First-principles data

InP (indium monophosphide) (No. 36) was studied in PET-OMat-S (machine-learned potential), where its volume per atom equals 26.4 Å3/atom. When InP (F-43m) is measured, the volume is 25.03 Å³/atom (diffraction). RuPt4 (I4/m) was studied in DFT-PBEsol, where its elastic stiffness constant C33 equals 428.0 GPa, its elastic stiffness constant C44 equals 147.6 GPa, its Poisson's ratio (Hill) equals 0.321, its speed of sound (longitudinal, polycrystalline) equals 4.825 km/s, its transverse sound velocity vt of the polycrystalline aggregate equals 2.478 km/s and its θD from elastic constants equals 337.6 K. Within DFT-PBEsol, Sc2C3N6 (C2/m) is found to have a reciprocal of the direction-averaged inverse hole effective mass of 1.118 m₀, a polycrystalline shear modulus in the Voigt-Reuss-Hill approximation of 57.33 GPa, an E_VRH of 149.2 GPa, a Poisson's ratio (Hill) of 0.301 and a speed of sound (longitudinal, polycrystalline) of 8.266 km/s. Within DFT (r2SCAN), LaIrSn3 (No. 107) is found to have a lowest zone-centre optic mode frequency (negative when imaginary) of 62.45 cm^-1. Within rigid-ion Morse (force field), SrCa2MgO4 (No. 65) (remark: doubtful: the cell and its end members may not have kept one structure) is found to have an E_mix (ref. Ca3MgO4 and Sr3MgO4, both Cmmm) of -11.19 meV atom⁻¹. Within hybrid DFT (HSE06), CaMgIn (No. 129) (at 2 GPa) is found to have a volume per atom of 26.9 Å3/atom. V (Im-3m) was studied in DFT (r2SCAN), where its compression modulus equals 193 GPa. When it is measured, the bulk modulus is 158.9 GPa (X-ray diffraction in a diamond anvil cell). MgHg2Te3 (No. 8) was studied in DFT (r2SCAN), where its volume per atom equals 34.9 Å3/atom. Within DFT (LDA), Y2B2O4SeS (Cm) (remark: doubtful) is found to have a reciprocal of the direction-averaged inverse hole effective mass of 0.746 m₀. Lu5N4 (No. 166) (in the unit cell of Sc5N4) was studied in HSE06+D3(BJ), where its calculated electronic band gap equals 0.00 eV. Within DFT (r2SCAN), ScMoN3 (No. 63) is found to have a lowest zone-centre optic mode frequency (negative when imaginary) of 81.25 cm^-1. Within DFT (r2SCAN), SnGe4C (No. 119) (+1.5% (001) biaxial strain) is found to have an elastic strain energy of 3.744 meV atom⁻¹ and an avg. in-plane stress (+ = tension) of 1.977 GPa. Ba2CdH6 (No. 225) was studied in GW (G0W0@r²SCAN), where its calculated lowest direct band-gap energy E_dir equals 3.138 eV. ordered MnIn0.5Ga0.5 (No. 123) was studied in PBEsol+SOC, where its magnetic moment equals 1.24 μB/atom. Within hybrid DFT (HSE06), Ta2As (No. 189) is found to have a volume per atom of 16.6 Å3/atom. SnSe (P63mc) was studied in hybrid DFT (HSE06) (remark: doubtful: it includes the strain energy of another functional's geometry), where its enthalpy of formation equals -0.38 eV atom⁻¹. In experiments on SnSe (Pnma), the formation enthalpy is -88.7 kJ/mol, or -0.46 eV/atom (298.15 K). monoclinic wolframite-type cupric tungstate (+1% (010) biaxial strain) was studied in DFT-PBEsol (remark: not the ground state; without LO-TO splitting), where its highest phonon wavenumber at q = 0 (without LO–TO splitting) equals 870 cm^-1. As measured, unstrained CuWO4 (P-1) has a highest zone-centre phonon of 906 cm⁻¹ (single crystal, Raman scattering). HfRuIrIn (No. 216) was studied in WC, where its volume per atom equals 16.5 Å3/atom. Within DFT-PBEsol, Al4PAs3 (P-4m2) (remark: without LO-TO splitting) is found to have a highest phonon wavenumber at q = 0 (without LO–TO splitting) of 426 cm^-1. Within PET-MAD-S 1.6 (machine-learned potential), La2PdCuAl4 (No. 38) is found to have a polycrystalline shear modulus in the Voigt-Reuss-Hill approximation of 35.38 GPa, an E_VRH of 91.64 GPa, a Poisson's ratio (Hill) of 0.295, a speed of sound (longitudinal, polycrystalline) of 4.695 km/s, a transverse sound velocity vt of the polycrystalline aggregate of 2.531 km/s and a θD from elastic constants of 305.4 K. Within HISS, MgZnSi (No. 216) (remark: doubtful) is found to have an E_mix (ref. Mg2Si and Zn2Si, both Fm-3m) of -11.82 meV atom⁻¹. Within DFT (LDA), InHBr2 (No. 194) is found to have a calculated electronic band gap of 0.24 eV. ZrNb3S8 (No. 164) was studied in BEEF-vdW, where its volume per atom equals 21.8 Å3/atom. Within PET-OMAD-S (machine-learned potential), NaGeAs (P63mc) is found to have a compression modulus of 35 GPa. Within DFT-PBEsol, CsBaIrH6 (F-43m) is found to have a lowest zone-centre optic mode frequency (negative when imaginary) of 70.53 cm^-1, a mean clamped-ion dielectric constant of 3.721, a directionally averaged long-wavelength refractive index of 1.929 and a birefringence n∥ − n⊥ relative to the optic axis of 0.000. Within rSCAN, beta-CuCNS (No. 186) (+1.8% [0001]/[1-100] shear strain) is found to have a calculated electronic band gap of 2.19 eV. Experiment gives unstrained CuCNS (P63mc) a band gap of 3.6 eV. In2BiSbS2 (No. 8) was studied in HSE06+D3(BJ), where its volume per atom equals 27.4 Å3/atom. Within OFR2, In2MnCdF6 (Fm-3m) (on the lattice of In2MnZnF6) is found to have a calculated electronic band gap of 0.53 eV. In3Te4 (No. 166) (uniaxial [1-100] strain of +0.75%) was studied in rVV10, where its electronic DOS in a window of about ±0.2 eV centered on the Fermi energy equals 0.282 states/eV per atom, its elastic strain energy equals 0.256 meV atom⁻¹ and its uniaxial stress (+ tensile, − compressive) equals 0.338 GPa. Within DFT (r2SCAN), VPd2Ni (No. 123) (in the unit cell of VPd2Au) is found to have a magnetic moment of 0.78 μB/atom. Within GLLB-SC, MgTl2SiSe4 (No. 121) is found to have an electron band mass of 0.35 m₀. chalcopyrite CuInS2 (I-42d) (-1% biaxial strain in the (100) plane) was studied in DFT (r2SCAN) (remark: without LO-TO splitting), where its highest phonon wavenumber at q = 0 (without LO–TO splitting) equals 323 cm^-1. When unstrained CuInS2 (I-42d) is measured, the highest zone-centre phonon is 328 cm⁻¹ (infrared spectroscopy).